DFT results

CsCl-type InRh, -1.5% (001) biaxial strain | GGA-PBEsol | volume 16.3 Å³ per atom [measured: unstrained InRh (Pm-3m): volume = 16.32 Å³/atom (diffraction)]
Bi$_2$FeO$_6$Ti (No. 148), +1.5% (0001) biaxial strain | r²SCAN | volume 12.7 Å³ per atom
MnPd4Cu (P-1) | r²SCAN | volume 14.4 Å³ per atom
AgNi$_2$S$_4$ (No. 10), at a pressure of 9 GPa | r²SCAN | volume 15.5 Å³ per atom
O$_4$Ru (No. 15), at a pressure of 3 GPa | PET-OMat-S+D3(BJ) (machine-learned potential) | volume 13.6 Å³ per atom
O$_3$Se (No. 114), at a pressure of 6 GPa | rev-vdW-DF2 | volume 12.4 Å³ per atom [measured: O3Se (P-421c) at ambient pressure: volume = 15.32 Å³/atom (diffraction)]
Al$_4$Sb$_2$SeSn (No. 121) | r²SCAN | volume 28.2 Å³ per atom
CCo$_2$ (No. 60) | GGA-PBEsol | volume 8.8 Å³ per atom [measured: CCo2 (Pnnm): volume = 9.38 Å³/atom (diffraction)]
KNiO6I (P312) | HSE | volume 14.3 Å³ per atom
Fe2CoB2 (Immm), at 5 GPa | SevenNet-0 (machine-learned potential) | volume 8.5 Å³ per atom
AuTa (No. 123) | HSE | volume 17.3 Å³ per atom
MgTe$_7$Zn$_6$ (No. 160), +1.5% (11-20) biaxial strain | r²SCAN | volume 29.8 Å³ per atom
BaO$_3$Pd (No. 194) | GGA-PBEsol | volume 14.6 Å³ per atom
Co$_6$Mn$_5$Ni (No. 65) | GGA-PBEsol | volume 10.9 Å³ per atom
ordered Sc$_{0.75}$Ga$_{0.25}$N (No. 187) | r²SCAN | volume 12.9 Å³ per atom
InZnI3 (C2/m) | DFT-LDA | volume 34.6 Å³ per atom
CoCuAl4 (C2/m) | GGA-PBEsol | volume 13.3 Å³ per atom
Ni$_3$Te$_4$ (No. 166), at a pressure of 10 GPa | r²SCAN | volume 18.4 Å³ per atom
B$_2$C$_8$HgN$_8$ (No. 164) | HSE06+D3 | volume 16.7 Å³ per atom
PbO (Pm-3m) | B1WC | volume 15.5 Å³ per atom [measured: PbO (P4/nmm): volume = 19.83 Å³/atom (295 K, diffraction)]
F$_6$In$_2$V (No. 12) | GGA-PBEsol | volume 16.2 Å³ per atom
Nb3S2 (I4/mmm) | r²SCAN+rVV10 | volume 17.3 Å³ per atom
IrNi$_6$Pd$_5$ (No. 25) | GGA-PBEsol | volume 12.6 Å³ per atom
Ni2InSn (Ama2), at 4 GPa | PET-OMAD-S (machine-learned potential) | volume 15.4 Å³ per atom
K2NbCl2Br4 (C2/m), at 1 GPa | GGA-PBEsol | volume 27.5 Å³ per atom
F$_6$HgKLiRb (No. 129) | SevenNet-0 (machine-learned potential) | volume 15.8 Å³ per atom
AuF$_4$Na (No. 123) | SevenNet-0 (machine-learned potential) | volume 20.3 Å³ per atom [measured: AuF4Na (I4/mcm): volume = 13.90 Å³/atom (diffraction)]
CaCu$_3$O$_4$ (No. 65) | MACE-MPA-0 (machine-learned potential) | volume 12.3 Å³ per atom
open-framework Si (Si24), -0.8% uniaxial strain parallel to [001] | GFN1-xTB (tight binding) | volume 23.6 Å³ per atom [measured: unstrained Si (Fd-3m): volume = 20.02 Å³/atom (298 K, diffraction)]
cubic perovskite AlBiO3 (Pm-3m) | r²SCAN | volume 10.6 Å³ per atom
Ag3BiSe4 (Pmm2) | SevenNet-0 (machine-learned potential) | volume 29.3 Å³ per atom
TiPdNiAl (P-6m2), -2% biaxial strain in the (10-10) plane | EAM (force field) | volume 16.0 Å³ per atom